crystal	symmetry	case	theory	cell volume per atom [Å³ per atom]	experiment
antifluorite Be₂Si	-	+1% biaxial strain in the (001) plane	RPBE+D3	12.1	-
SrPbTi₂O₆	I4̄2m	+0.5% biaxial strain in the (001) plane	PET-OMAD-S (machine-learned potential)	12.0	-
PbSnNSb	P3m1	-	PET-OMat-S (machine-learned potential)	24.4	-
PdNiGeSi	Pmm2	-	PBEsol	13.5	-
spinel MgGa₂O₄	-	-2% biaxial strain in the (001) plane	PBEsol	10.3	-
Cr₂SbTe₂	P6₃/mmc	-	LDA	22.5	-
FeBrI	R3m	-	rev-vdW-DF2	27.2	-
CoGe₂	Cmmm	-	LDA	13.9	-
FeMo2	P-3m1	P-3m1 order with 67% unlike pairs	PET-OMat-S (machine-learned potential)	14.4	-
SnBi2Te4	I-4m2	-	PBEsol	34.0	-
Sn2CSi5	Cmm2	-1% uniaxial strain along [100]	PBEsol	20.1	-
fcc Au	-	-	LDA	16.8	volume 16.88 Å³/atom (293 K, diffraction)